PET-OMat-S (machine-learned potential) run on WTaS2Se2 (P3m1, no. 156) (remark: doubtful: it includes the strain energy of another functional's geometry) finished: formation enthalpy = -0.8 eV/atom
GGA-PBEsol run on MoNi2Sn (Fm-3m) finished: formation enthalpy = 0.1 eV/atom
DFT-LDA run on SnPbSi (C2/m, no. 12) (remark: doubtful: it includes the strain energy of another functional's geometry) finished: formation enthalpy = 0.3 eV/atom
WC run on HfMo2N3 (Cm, no. 8) (remark: doubtful: it includes the strain energy of another functional's geometry) finished: formation enthalpy = -0.9 eV/atom
r²SCAN run on AlInO3 (R-3, no. 148) finished: formation enthalpy = -2.6 eV/atom
LAK run on La2RuAlO6 (P4/mmm) (remark: doubtful: it includes the strain energy of another functional's geometry) finished: formation enthalpy = -3.0 eV/atom
GGA-PBEsol run on Pt5NiGe2Si2 (Cm) (remark: doubtful: it includes the strain energy of another functional's geometry) finished: formation enthalpy = -0.5 eV/atom
PET-OMat-S (machine-learned potential) run on Fe3In2 (R-3m, no. 166) finished: formation enthalpy = 0.1 eV/atom
PET-OMat-S (machine-learned potential) run on L12 SnPt3 (Pm-3m, no. 221) finished: formation enthalpy = -0.4 eV/atom [experimental value: formation enthalpy -200.8 kJ/mol (298 K, direct calorimetry)]
MACE-MPA-0 (machine-learned potential) run on CuAlOSe (R3m, no. 160) (remark: doubtful: it includes the strain energy of another functional's geometry) finished: formation enthalpy = -0.9 eV/atom
MACE-MPA-0 (machine-learned potential) run on nickel monosilicide (Pmmn, no. 59) (remark: doubtful: it relaxed to a cell whose proportions differ from the given one's by over 8%) finished: formation enthalpy = -0.5 eV/atom [experimental value: NiSi (Pnma): formation enthalpy -83.9 kJ/mol (298 K)]
SevenNet-0 (machine-learned potential) run on CuZn3O4 (Imm2, no. 44) (remark: doubtful: it relaxed to a cell whose proportions differ from the given one's by over 8%) finished: formation enthalpy = -1.1 eV/atom
GGA-PBEsol run on Na2VNbO6 (Fm-3m, no. 225) finished: formation enthalpy = -2.4 eV/atom
GGA-PBE run on Li2SrTa2Te7 (I4/mmm, no. 139) finished: formation enthalpy = -0.5 eV/atom
MACE-MPA-0 (machine-learned potential) run on Na2PtC2 (P-3m1) finished: formation enthalpy = -0.1 eV/atom
DFT-LDA run on dyscrasite (Ag3Sb) (Pmm2, no. 25) (remark: doubtful: it includes the strain energy of another functional's geometry) finished: formation enthalpy = 0.1 eV/atom [experimental value: formation enthalpy -0.5199 kJ/mol (powder, EMF)]
revTPSS run on titanium orthosilicate (Cmmm, no. 65) (remark: doubtful: it includes the strain energy of another functional's geometry) finished: formation enthalpy = -2.8 eV/atom
DFT-LDA run on WMo3STe7 (P3m1, no. 156) (remark: doubtful: it includes the strain energy of another functional's geometry) finished: formation enthalpy = -0.3 eV/atom
GGA-PBEsol run on perovskite cadmium titanate (Pnma, no. 62) finished: formation enthalpy = -2.3 eV/atom [experimental value: CdTiO3 (α): formation enthalpy -294.42 kcal/mol (298 K)]
SevenNet-l3i5 (machine-learned potential) run on GaLu3O6 (R3) finished: formation enthalpy = -3.2 eV/atom
DFT-LDA run on B6N5P (R32, no. 155) (remark: doubtful: it includes the strain energy of another functional's geometry) finished: formation enthalpy = -1.0 eV/atom
PBE+U run on Na2Co3TaO8 (P1) finished: formation enthalpy = -1.9 eV/atom
GGA-PBEsol run on Ti4CN3 (Cmmm, no. 65) finished: formation enthalpy = -1.7 eV/atom
GGA-PBE run on aluminum niobate (P-4m2, no. 115) finished: formation enthalpy = -2.6 eV/atom
r²SCAN+D3(BJ) run on NaGaSeTe (P63mc) finished: formation enthalpy = -0.2 eV/atom
MACE-MPA-0 (machine-learned potential) run on Y2SbTe2S (P-3m1, no. 164) finished: formation enthalpy = -1.0 eV/atom
GGA-PBEsol run on InGaAl2Sb4 (P3m1, no. 156), 10% unlike-species pairs, P3m1 ordering finished: formation enthalpy = -0.1 eV/atom
GGA-PBE run on eta2-AlCu, C2/m before relaxation finished: formation enthalpy = -0.2 eV/atom [experimental value: formation enthalpy -9.8 kcal/mol (298 K)]
GGA-PBE run on CsPbCl3 (Amm2) (remark: doubtful: it includes the strain energy of another functional's geometry) finished: formation enthalpy = -1.6 eV/atom
PET-OMAD-S+D3(BJ) (machine-learned potential) run on ScInN2 (R-3m, no. 166) finished: formation enthalpy = -1.1 eV/atom
SCAN run on Ni3Ag4 (I4/mmm, no. 139) (remark: doubtful: it includes the strain energy of another functional's geometry) finished: formation enthalpy = 0.2 eV/atom
GGA-PBE run on Mg2CrAg5C2 (P4/mbm, no. 127) finished: formation enthalpy = 0.8 eV/atom